| Crystal | Space group | System | Method | Remark | Result | experimental value |
|---|---|---|---|---|---|---|
| Si2H2Cl4 | #14 | pressurized to 2 GPa | r²SCAN+rVV10 | - | unit cell dimension a 6.792 angstrom; b lattice parameter 6.069 angstrom; unit cell dimension c 7.879 angstrom; mass per unit volume 2.125 g/cm^3; nearest-neighbor distance averaged over all atoms 1.757 angstrom; minimum first-shell distance around Cl 2.044 angstrom | - |
| PtCo4Ni3 | Pmm2 | +1% biaxial strain in the (010) plane | DFT (PBEsol) | - | density of states N(E) averaged over approximately EF ± 0.2 eV 1.155 states/eV per atom; near-EF spin polarization -70.49 %; highest spin magnetic moment among all atomic sites 1.758 Bohr magnetons; E(ε) − E(0) 2.075 meV atom⁻¹; average in-plane normal stress (+ tensile, − compressive) 2.766 GPa | - |
| CaGe3Te4 | #6 | - | r²SCAN-L | - | mean atomic volume 29.3 Å^3/atom | - |
| AgInOS | #14 | cell parameters taken from AgGaOS | DFT (r2SCAN) | - | calculated minimum direct band gap 0.913 eV | - |
| Ca2MgO3 | #164 | - | DFT (r2SCAN) | - | enthalpy of formation -3.09 eV atom⁻¹ | - |
| Cs2CrClBr5 | #107 | - | r²SCAN+SOC | - | density of states N(E) averaged over approximately EF ± 0.2 eV 0.869 states/eV per atom; highest spin magnetic moment among all atomic sites 2.859 Bohr magnetons; maximum absolute m_orb over all atomic sites 0.022 Bohr magnetons | - |
| TiAgCo2 | #123 | - | hybrid DFT (HSE06) | doubtful | total magnetic moment per atom 0.44 μ_B/atom | - |
| Sr3Sc2O7 | #139 | (001) biaxial strain, ε = +0.75% | MACE-MPA-0 (machine-learned potential) | - | mean atomic volume 15.0 Å^3/atom | - |
| K2CaTiSe4 | #2 | chemically ordered, P-1 | DFT (r2SCAN) | - | enthalpy of formation -1.62 eV atom⁻¹ | - |
| PbTe | #194 | - | DFT (PBEsol) | - | mean atomic volume 33.9 Å^3/atom | PbTe (Fm-3m): volume 29.18 Å³/atom (diffraction) |
| Cd3MnS3Se | #123 | - | TM | not the ground state | mean atomic volume 20.0 Å^3/atom | - |
| Zr2N2Te | #71 | (001) biaxial strain, ε = +3% | hybrid DFT (HSE06) | - | unit cell dimension a 3.842 angstrom; b lattice parameter 4.222 angstrom; unit cell dimension c 12.42 angstrom; mass per unit volume 5.572 g/cm^3; nearest-neighbor distance averaged over all atoms 2.340 angstrom; minimum first-shell distance around Te 3.008 angstrom | - |